Calculated properties

Formula & Symmetry & System & Method & Remark & Result & lab value \\
\hline
monoclinic ZrO$_2$ & - & (0 1 0) slab, thickness t = 10.5 Å & revTPSS & - & calculated E$_g$ (direct) 2.197 eV & bulk ZrO2 (monoclinic, P21/c): smallest direct gap = 5.3 eV (electron energy loss spectroscopy) \\
fcc Pt & - & - & PET-OMat-S (machine-learned potential) & - & incompressibility 250 GPa & bulk modulus = 278 GPa \\
tetragonal Ba$_2$FeTaO$_6$ & P4/mmm, No. 123 & - & DFT (PBEsol) & - & largest atomic spin magnetic moment 3.770 μB & - \\
rhombohedral Cd$_2$AsCl & R3m, No. 160 & (11$\bar{2}$0) slab, thickness t = 4.4 Å & PBE+D3(BJ) & - & ionization potential (IP) 5.47 eV & - \\
rutile-type PdF2 & P42/mnm & (100) surface, 4.8 Å film & vdW-DF-cx & doubtful: it includes the strain energy of another functional's geometry & surface energy 0.68 J m-2 & - \\
FeB-type YNi & - & (0 1 0) slab, thickness t = 8.1 Å & CHGNet 0.3.0 (machine-learned potential) & - & surface energy 0.87 J m-2 & - \\
Cd2PCl & P3m1 & - & PET-MAD-S 1.6+D3(BJ) (machine-learned potential) & - & ΔH$_f$ -0.50 eV per atom & - \\
orthorhombic ordered Ga$_{0.8}$Al$_{0.2}$As & Imm2, No. 44 & (1 0 0) slab, thickness t = 8.1 Å & PBE+D3(BJ) & - & EA 3.78 eV & - \\